Calculated properties

Crystal, Symmetry, System, Functional, Remark, Highest optical phonon frequency at Γ [1/cm], measured
Ti₂N₂S, I4/mmm, -, PET-OMAD-S (machine-learned potential), without LO-TO splitting, 640, -
CuAsS, P3̄m1, "-2.4% equibiaxial strain in (101̄0), other strain components zero", r2SCAN meta-GGA, without LO-TO splitting, 394, -
ordered Ti₀.₈Zr₀.₂SSe, P3m1, -, r2SCAN+rVV10, without LO-TO splitting, 365, -
delta-TaNO, -, under biaxial strain of -3% in the (001) plane, r2SCAN meta-GGA, without LO-TO splitting, 784, "unstrained TaNO (P21/c): highest zone-centre phonon = 835 cm⁻¹ (powder, Raman at ambient conditions)"
Ruddlesden-Popper Ba2SnO4, I4/mmm, +0.8% biaxial strain in the (001) plane, r2SCAN meta-GGA, without LO-TO splitting, 576, -
Ta₃Mo₃Al₂C₄, P3m1, -, PET-MAD-S 1.6 (machine-learned potential), without LO-TO splitting, 587, -
MgFeF₆, R3̄, under biaxial strain of +2.4% in the (0001) plane, PET-OMat-S (machine-learned potential), without LO-TO splitting, 524, -
AuGaSe₂, I4̄2d, -, DFT (PBEsol), without LO-TO splitting, 233, -
CdMn₂TiO₆, R3, -, HSE06 hybrid DFT, without LO-TO splitting, 675, -
LiZrPdAl, F4̄3m, -, DFT (PBEsol), without LO-TO splitting, 411, -
Cu2Ga2Se3Te, C2, +1.2% shear strain between [100] and [010], DFT (PBEsol), without LO-TO splitting, 238, -
HfZn₃, Pm3̄m, -, DFT-LDA, without LO-TO splitting, 200, -
Cu3VS3Te, R3m, -, PET-OMAD-S (machine-learned potential), without LO-TO splitting, 430, -
KGeAs, P3m1, -, PBEsol+D3, without LO-TO splitting, 262, -
Al₆N₂P₃As, P3m1, -, DFT (PBEsol), without LO-TO splitting, 702, -
Y₄AsP₂Se, P2/m, "+1.5% equibiaxial strain in (001), other strain components zero", r2SCAN meta-GGA, without LO-TO splitting, 294, -
Ag₂CuAl₃, Cmmm, -, DFT (PBEsol), without LO-TO splitting, 301, -
ordered RhCd₀.₅Zn₁.₅, Cmmm, -, HSE06 hybrid DFT, without LO-TO splitting, 216, -
ordered ZnS₀.₅Se₀.₂₅Te₀.₂₅, Cm, -, r2SCAN meta-GGA, without LO-TO splitting, 294, -
In3AlN3P, P3m1, -, DFT (PBEsol), without LO-TO splitting, 699, -
Ga₂In₅As₂Sb₅, R3m, -, r2SCAN meta-GGA, without LO-TO splitting, 241, -
PdNiP, P6̄2m, -, MACE-MPA-0 (machine-learned potential), without LO-TO splitting, 329, -
Ag₂ZnGeTe₄, I4̄, "[100], [001] shear strain component = +2.4%", MACE-MPA-0 (machine-learned potential), without LO-TO splitting, 184, -
Li₂PdO₂, Immm, -, DFT (PBEsol), without LO-TO splitting, 608, -